{"compound": "MgHg2F6", "space_group": "#162", "method": "DFT-PBEsol", "electron band mass [m₀]": 0.42}
{"compound": "C2H6O6", "space_group": "P21/c", "method": "rVV10", "remark": "doubtful", "electron band mass [m₀]": 3.86}
{"compound": "C6H4N2O4", "space_group": "#14", "system": "at 3 GPa", "method": "rVV10", "electron band mass [m₀]": 2.67}
{"compound": "wolframite InTaO4", "space_group": "#13", "system": "-3% uniaxial strain along [100]", "method": "DFT-PBEsol", "electron band mass [m₀]": 1.04}
{"compound": "Al3GaP4S12Se4", "space_group": "P1", "system": "+0.5% biaxial strain in the (001) plane", "method": "DFT-PBEsol", "electron band mass [m₀]": 0.73}
{"compound": "InVO4", "space_group": "#88", "method": "DFT-PBEsol", "electron band mass [m₀]": 1.11}
{"compound": "Ag3GeF7", "space_group": "#160", "method": "DFT-r2SCAN", "electron band mass [m₀]": 0.47}
{"compound": "AsF4", "space_group": "P1", "method": "vdW-DF-C09", "electron band mass [m₀]": 1.48}
{"compound": "SnO", "space_group": "#31", "system": "-1.5% biaxial strain in the (100) plane, other dimensions held", "method": "rev-vdW-DF2", "electron band mass [m₀]": 0.32}
{"compound": "ordered In0.25Al0.75As0.75P0.25", "space_group": "#38", "method": "DFT-r2SCAN", "electron band mass [m₀]": 0.33}
{"compound": "WMo2Se4Te2", "space_group": "#156", "system": "+3.6% uniaxial strain along [11-20]", "method": "DFT (LDA)", "electron band mass [m₀]": 0.66}
{"compound": "C2H5O3Re", "space_group": "#14", "system": "at 1.5 GPa", "method": "SCAN", "remark": "doubtful", "electron band mass [m₀]": 5.49}
{"compound": "C16H22Br6F2N2Si", "space_group": "#2", "method": "BEEF-vdW", "electron band mass [m₀]": 2.29}
{"compound": "N", "space_group": "P42/mnm", "system": "at 1 GPa", "method": "HSE06+D3", "electron band mass [m₀]": 1.06}
{"compound": "ZrS3", "space_group": "#11", "system": "-2.25% uniaxial strain along [001]", "method": "SCAN+rVV10", "electron band mass [m₀]": 0.78}
{"compound": "Bi2O2Se", "space_group": "I4/mmm", "method": "HISS+SOC", "electron band mass [m₀]": 0.21, "measured": "electron mass = 0.37 m_e (along c)"}
{"compound": "C10H8Cl2F2N2Pt", "space_group": "#2", "system": "at 0.5 GPa", "method": "r²SCAN+D3(BJ)-ATM+SOC", "electron band mass [m₀]": 2.29}
{"compound": "NiAs-type MgTe", "system": "+2% uniaxial strain along [11-20], other dimensions held", "method": "DFT-PBEsol", "electron band mass [m₀]": 0.28}
{"compound": "C7H5P", "space_group": "#7", "system": "+0.5% uniaxial strain along [010]", "method": "DFT-r2SCAN", "remark": "doubtful: the cell may not be fully relaxed", "electron band mass [m₀]": 2.38}
{"compound": "21H-SiC", "system": "-1% biaxial strain in the (0001) plane", "method": "GFN1-xTB (tight binding)", "electron band mass [m₀]": 0.69, "measured": "unstrained SiC (alpha, wurtzite, P63mc): electron mass = 0.6 m_e (300 K)"}
{"compound": "H4SnNBr3", "space_group": "#146", "method": "DFT-PBEsol", "electron band mass [m₀]": 0.33}
{"compound": "CaSi4O4", "space_group": "#141", "method": "DFT-PBEsol", "remark": "doubtful", "electron band mass [m₀]": 1.02}
{"compound": "Hg3Bi2S2Cl8", "space_group": "#12", "system": "+1.6% biaxial strain in the (100) plane", "method": "rev-vdW-DF2", "electron band mass [m₀]": 1.39}
{"compound": "Pb2CaB6O12", "space_group": "#148", "system": "-2.25% biaxial strain in the (0001) plane, other dimensions held", "method": "MS-PBEl", "electron band mass [m₀]": 2.29}